Calculations on YScO3 (Ibca) with r2SCAN yield a volume per atom of 13.4 Å3/atom. Calculations on B4MoSSe11W3 (#164) with r²SCAN+rVV10 yield a volume per atom of 18.9 Å3/atom. With r2SCAN, we obtain for GaN2Y (#61) a volume per atom of 13.1 Å3/atom. With r2SCAN, we obtain for MoN2Ta2W (#99) a volume per atom of 12.4 Å3/atom. With r²SCAN+rVV10, we obtain for Fe3RuS8 (#148) a volume per atom of 13.5 Å3/atom. Calculations on YOF (P21/m) with r2SCAN yield a volume per atom of 14.1 Å3/atom. Experimentally, YOF (R-3m) has a volume of 13.10 Å³/atom (diffraction). Calculations on tungstia (WO3) (#41) with HSE06 yield a volume per atom of 14.0 Å3/atom. Experiment gives WO3 (P21/c) a volume of 13.24 Å³/atom (diffraction). Calculations on TiTaN2 (P63/mmc) with r2SCAN yield a volume per atom of 10.1 Å3/atom. Calculations on ilmenite-type CuVO3 (R-3) with r²SCAN+U yield a volume per atom of 9.9 Å3/atom. Calculations on AlN2Y (#122) with r2SCAN yield a volume per atom of 12.8 Å3/atom. Calculations on MnO4TiV (#91) with r²SCAN+U yield a volume per atom of 11.3 Å3/atom. Calculations on selenium monosulfide (SeS) (#154) with vdW-DF-cx yield a volume per atom of 23.2 Å3/atom. With PBEsol, we obtain for NaTe4V2 (#12) a volume per atom of 24.7 Å3/atom. Calculations on C3Mo2Sc (#194) with r2SCAN yield a volume per atom of 10.8 Å3/atom. Calculations on spinel CdGa2O4 (Fd-3m) with r2SCAN yield a volume per atom of 11.4 Å3/atom. With r2SCAN, we obtain for ZnGa7 (Pm) a volume per atom of 18.9 Å3/atom. With r2SCAN, we obtain for AsGeTa (#62) a volume per atom of 17.0 Å3/atom. With r2SCAN, we obtain for CoIrSc2 (#225) a volume per atom of 16.1 Å3/atom. With r2SCAN, we obtain for InO6Sc3 (#54) a volume per atom of 12.2 Å3/atom. Calculations on ZnZr4N6 (C2/m) with PBEsol yield a volume per atom of 12.8 Å3/atom. Calculations on BiLiTe2 (#43) with r²SCAN+rVV10 yield a volume per atom of 29.9 Å3/atom. Calculations on MgMnSn (#62) with r2SCAN yield a volume per atom of 21.3 Å3/atom. Calculations on lanthanum orthoniobate (LaNbO4) (#13) with r2SCAN yield a volume per atom of 13.8 Å3/atom. In experiments on LaNbO4 (C2/c), the volume is 13.85 Å³/atom (diffraction). With PBEsol, we obtain for Al5Ga3Nb2Si2 (#150) a volume per atom of 15.5 Å3/atom.